formula; space group; method; remark; result; experimental value
Co₂CsS₂; I4/mmm; r2SCAN meta-GGA; the magnetic order is undecided; "largest site-resolved magnetic moment 2.22 Bohr magnetons; saturation magnetisation μ_0M_s 0.00 T; absolute value of the spin polarization at EF 0.00 %; energy change from FM to the most stable non-FM ordering 0.0 meV per magnetic atom"; -
MoO2F; P4/mmm; r2SCAN+U; -; "largest site-resolved magnetic moment 0.68 Bohr magnetons; saturation magnetisation μ_0M_s 0.00 T; absolute value of the spin polarization at EF 0.00 %; energy change from FM to the most stable non-FM ordering -22 meV per magnetic atom"; -
FeTi6TaO16; C2/m; r2SCAN+U; -; "largest site-resolved magnetic moment 4.02 Bohr magnetons; saturation magnetisation μ_0M_s 0.00 T; energy change from FM to the most stable non-FM ordering -2 meV per magnetic atom"; -
FeTl₃S₄; C2; r2SCAN meta-GGA; the magnetic order is undecided; "largest site-resolved magnetic moment 3.62 Bohr magnetons; saturation magnetisation μ_0M_s 0.00 T"; -
V₂S₅; P1; r2SCAN meta-GGA; the magnetic order is undecided; "largest site-resolved magnetic moment 1.55 Bohr magnetons; saturation magnetisation μ_0M_s 0.12 T"; -
VAl₂O₄; Imma; r2SCAN+U; -; "largest site-resolved magnetic moment 2.13 Bohr magnetons; saturation magnetisation μ_0M_s 0.00 T; energy change from FM to the most stable non-FM ordering -229 meV per magnetic atom"; -
T-phase FeBiO₃; -; r2SCAN+U; -; "largest site-resolved magnetic moment 3.73 Bohr magnetons; saturation magnetisation μ_0M_s 0.00 T; energy change from FM to the most stable non-FM ordering -139 meV per magnetic atom"; "FeBiO3 (R3c): saturation magnetisation 0.01488 T (film, 298 K, weak ferromagnetism, maximum field 2387 kA/m); FeBiO3 (rhombohedrally distorted perovskite, R3c): ordered moment 4.11 μB (single crystal, for Fe)"
BiCu₂O₆As; Pnma; r2SCAN+U; -; "largest site-resolved magnetic moment 0.70 Bohr magnetons; saturation magnetisation μ_0M_s 0.00 T; energy change from FM to the most stable non-FM ordering -23 meV per magnetic atom"; -
CoBe₃S₄; P-43m; r2SCAN meta-GGA; -; "largest site-resolved magnetic moment 2.28 Bohr magnetons; saturation magnetisation μ_0M_s 0.00 T; energy change from FM to the most stable non-FM ordering -29 meV per magnetic atom"; -
ZrMnSe₂; P-6m2; revTPSS; -; "largest site-resolved magnetic moment 3.98 Bohr magnetons; saturation magnetisation μ_0M_s 0.00 T; absolute value of the spin polarization at EF 0.00 %; energy change from FM to the most stable non-FM ordering -24 meV per magnetic atom"; -
NiIrO4; Cmmm; r2SCAN meta-GGA; -; "largest site-resolved magnetic moment 1.47 Bohr magnetons; saturation magnetisation μ_0M_s 0.00 T; absolute value of the spin polarization at EF 0.00 %; energy change from FM to the most stable non-FM ordering -16 meV per magnetic atom"; -
FeTaN2; P63/mmc; r2SCAN meta-GGA; -; "largest site-resolved magnetic moment 3.58 Bohr magnetons; saturation magnetisation μ_0M_s 0.00 T; absolute value of the spin polarization at EF 0.00 %; energy change from FM to the most stable non-FM ordering -30 meV per magnetic atom"; -
CsUO3; Pm-3m; r2SCAN meta-GGA; -; "largest site-resolved magnetic moment 0.95 Bohr magnetons; saturation magnetisation μ_0M_s 0.00 T; energy change from FM to the most stable non-FM ordering -15 meV per magnetic atom"; -
VLi₂HO₂; P-3m1; r2SCAN meta-GGA; -; "largest site-resolved magnetic moment 1.40 Bohr magnetons; saturation magnetisation μ_0M_s 0.00 T; energy change from FM to the most stable non-FM ordering -79 meV per magnetic atom"; -
BeLaSi; P6₃/mmc; r2SCAN meta-GGA; -; "largest site-resolved magnetic moment 0.16 Bohr magnetons; saturation magnetisation μ_0M_s 0.11 T; absolute value of the spin polarization at EF 30 %"; -
Ni₉O₁₀; P-1; r2SCAN+U; -; "largest site-resolved magnetic moment 1.66 Bohr magnetons; saturation magnetisation μ_0M_s 0.00 T; energy change from FM to the most stable non-FM ordering -69 meV per magnetic atom"; -
Mg₂La₃; I4/mmm; r2SCAN meta-GGA; the magnetic order is undecided; "largest site-resolved magnetic moment 0.13 Bohr magnetons; saturation magnetisation μ_0M_s 0.00 T; absolute value of the spin polarization at EF 0.00 %; energy change from FM to the most stable non-FM ordering -2 meV per magnetic atom"; -
Be₂CuO₃; P4₂/mmc; r2SCAN+U; -; "largest site-resolved magnetic moment 0.66 Bohr magnetons; saturation magnetisation μ_0M_s 0.00 T; energy change from FM to the most stable non-FM ordering -3 meV per magnetic atom"; -
Fe₂Ca₁₁N₁₀; Cm; r2SCAN meta-GGA; the magnetic order is undecided; "largest site-resolved magnetic moment 1.47 Bohr magnetons; saturation magnetisation μ_0M_s 0.00 T; energy change from FM to the most stable non-FM ordering -1 meV per magnetic atom"; -
RuSr₃O₅; P4/mbm; r2SCAN meta-GGA; the magnetic order is undecided; "largest site-resolved magnetic moment 1.10 Bohr magnetons; saturation magnetisation μ_0M_s 0.18 T; absolute value of the spin polarization at EF 100 %; energy change from FM to the most stable non-FM ordering 0.0 meV per magnetic atom"; -
Mn₅NiN₅; P4/nmm; r2SCAN meta-GGA; the magnetic order is undecided; largest site-resolved magnetic moment 3.29 Bohr magnetons; -
Fe₄B₆O₁₃; Cc; r2SCAN+U; -; "largest site-resolved magnetic moment 3.32 Bohr magnetons; saturation magnetisation μ_0M_s 0.00 T; energy change from FM to the most stable non-FM ordering -34 meV per magnetic atom"; -
Al₆Ni₅O₁₄; Cmmm; r2SCAN meta-GGA; -; "largest site-resolved magnetic moment 1.60 Bohr magnetons; saturation magnetisation μ_0M_s 0.00 T; energy change from FM to the most stable non-FM ordering -125 meV per magnetic atom"; -
rutile PdO₂; -; r2SCAN meta-GGA; the magnetic order is undecided; "largest site-resolved magnetic moment 0.05 Bohr magnetons; saturation magnetisation μ_0M_s 0.05 T; absolute value of the spin polarization at EF 29 %; energy change from FM to the most stable non-FM ordering 0.0 meV per magnetic atom"; -